First-principles data

formula & space group & case & theory & mean atomic volume [Å^3/atom] & expt. \\
\hline
intermetallic Ag10PtAu & Fmmm, orthorhombic & -1.5% isotropic strain within the (100) plane & MACE-MPA-0 (machine-learned potential) & 17 & - \\
AuSn2Sb & R3m & - & PBEsol & 26 & - \\
TiAl3-type VPt3 & - & - & HSE06 & 15 & volume 14.36 Å³/atom (diffraction) \\
chalcopyrite CuInTe2 & - & uniaxial strain ∥ [100]: -2% & SCAN+rVV10 & 29 & unstrained CuInTe2 (I-42d): volume 29.33 Å³/atom (diffraction) \\
hafnium zirconium nitride (HfZr5N6) & P4/mmm, tetragonal & - & PBEsol & 12 & - \\
AlBP2 & P-4m2, tetragonal & uniaxial strain ∥ [110]: -0.5% & PBEsol+D3(BJ) & 15 & - \\
Au2Ni4In2BC & I4/mmm, tetragonal & - & HSE06 & 13 & - \\
intermetallic Ag8Al & I4/mmm, tetragonal & -1.5% isotropic strain within the (110) plane & EAM (force field) & 17 & - \\
ordered RbSbS0.5TeSe0.5 & P1, triclinic & - & PET-OMAD-S (machine-learned potential) & 37 & - \\
Mg4CuAg3Al4 & P2/m & - & SevenNet-0 (machine-learned potential) & 18 & - \\
silver boride (Ag2B) & P-3m1, trigonal & - & HSE06 & 14 & - \\
Li2BaSbP & I4mm, tetragonal & - & MS-PBEl & 24 & - \\
ZnHg3S4 & Amm2 & - & Stillinger-Weber (force field) & 24 & - \\
intermetallic YCo2Ni2Sn & Cmmm, orthorhombic & - & SCAN+rVV10 & 15 & - \\
ordered MgS0.25Se0.5Te0.25 & P-4m2, tetragonal & uniaxial strain ∥ [110]: -1.6% & PBEsol & 27 & - \\
half-Heusler NbCoGe & - & - & OFR2 & 15 & - \\